DFT results

Within evGW0@PBEsol, a neutral Ga-on-In antisite (site 2 of 2) in Al3 Ga1 In2 Sb6 (P1) (36-atom host supercell) is found to have a theoretical width of the largest electronic gap close to E_F of 0.981 eV and a theoretical HOMO-LUMO energy gap ΔE_HL of 0.981 eV. A neutral S monovacancy (next to 4 Cd) in Cd3 S2 Se4 Zn3 (P3m1) (48-atom host supercell) was studied in HSE06, where its theoretical width of the largest electronic gap close to E_F equals 1.853 eV and its theoretical HOMO-LUMO energy gap ΔE_HL equals 1.853 eV. La1 O4 Ta1 (Cmc21) was studied in CAM-B3LYP, where its theoretical width of the largest electronic gap close to E_F equals 8.234 eV and its theoretical HOMO-LUMO energy gap ΔE_HL equals 8.234 eV. Within vdW-DF2, a neutral Na monovacancy in Bi1 Na1 O6 Ti2 (P4mm) (40-atom host supercell) is found to have a theoretical width of the largest electronic gap close to E_F of 2.330 eV and a theoretical HOMO-LUMO energy gap ΔE_HL of 0.000 eV. As measured, undoped Bi1 Na1 O6 Ti2 (alloy, R3c) has a band gap of 3.26 eV (diffuse reflectance). Within HISS, Ba2 La1 O6 Ru1 (R-3) (remark: not the ground state) is found to have a theoretical width of the largest electronic gap close to E_F of 3.271 eV, a theoretical HOMO-LUMO energy gap ΔE_HL of 3.271 eV and a largest local spin magnetic moment μ_spin of 2.017 μB. In the lab, Ba2 La1 O6 Ru1 (P-1) shows an ordered moment of 1.96 μB (powder, for Ru, neutron diffraction). A neutral interstitial F atom in Ba1 La1 N1 O1 (Pmc21) (32-atom host supercell) was studied in r2SCAN0 (remark: doubtful: the run may have ended in a false, metastable or unconverged electronic or spin state), where its theoretical width of the largest electronic gap close to E_F equals 2.270 eV, its theoretical HOMO-LUMO energy gap ΔE_HL equals 0.000 eV, its net spin magnetization integrated over the cell equals 0.500 μB and its largest local spin magnetic moment μ_spin equals 0.212 μB. Neutral interstitial O in Ca1 Ga4 O8 Sr1 (Imm2) (28-atom host supercell) was studied in PBEsol, where its theoretical width of the largest electronic gap close to E_F equals 2.600 eV and its theoretical HOMO-LUMO energy gap ΔE_HL equals 2.600 eV. Ni at the Cu position in stannite-type Cu2CdSnTe4 (on 1 of 8 sublattice sites) was studied in HSE06, where its theoretical width of the largest electronic gap close to E_F equals 0.521 eV, its theoretical HOMO-LUMO energy gap ΔE_HL equals 0.521 eV and its largest local spin magnetic moment μ_spin equals 0.922 μB. Within HSE06, Au at the Ni position in Ba1 H2 Ni3 O10 V2 (R-3m) (on 1 of 6 sublattice sites) (remark: not the ground state; doubtful) is found to have a theoretical width of the largest electronic gap close to E_F of 1.567 eV, a theoretical HOMO-LUMO energy gap ΔE_HL of 1.567 eV, a net spin magnetization integrated over the cell of 9.001 μB and a largest local spin magnetic moment μ_spin of 1.713 μB. As at the N position in F5 N2 Sb1 (Immm) (on 1 of 8 sublattice sites) was studied in HLE16 (remark: doubtful), where its theoretical width of the largest electronic gap close to E_F equals 2.909 eV. Within HSE06, N at the Si position in Ba1 Si2 (P4332) (on 1 of 32 sublattice sites) (remark: doubtful) is found to have a theoretical width of the largest electronic gap close to E_F of 0.300 eV. Experiment gives undoped Ba1 Si2 (Pnma) a band gap of 1.24 eV (diffuse reflectance). Mg1 O2 Zn1 (P-421m) was studied in HSE06, where its theoretical width of the largest electronic gap close to E_F equals 3.582 eV and its theoretical HOMO-LUMO energy gap ΔE_HL equals 3.582 eV. Measurements on Mg1 O2 Zn1 (alloy, P63mc) find a band gap of 4.5 eV (film).